Simulation summary

According to PET-MAD-S 1.6 (machine-learned potential), tetragonal Ca3Cd2Al (space group P4/mmm) has a cell volume per atom of 27.0 A^3/atom. According to hybrid DFT (HSE06), tetragonal Sr2MgZnN (space group P4/mmm) has a cell volume per atom of 24.3 A^3/atom. At the BEEF-vdW level, Zr3ZnIn2 (space group P4/mmm) shows a cell volume per atom of 21.2 A^3/atom. According to DFT (r2SCAN), orthorhombic BeZnS2 (space group Pmc2_1) has a cell volume per atom of 16.9 A^3/atom. According to DFT (PBEsol), rhombohedral Rb2PbSe2O8 (space group R-3m) has a cell volume per atom of 16.2 A^3/atom. At the BLYP level, tetragonal CaPtZn2 (space group P4/mmm) shows a cell volume per atom of 19.5 A^3/atom. According to DFT (r2SCAN), TiPd (space group P4/nmm) has a cell volume per atom of 15.7 A^3/atom. As measured, TiPd (Pm-3m) has a volume of 16.08 Å³/atom (diffraction). At the hybrid DFT (HSE06) level, rhombohedral In3GaP3Sb (space group R3m) ([1-100] axis strained uniaxially by -3%) shows a cell volume per atom of 26.1 A^3/atom.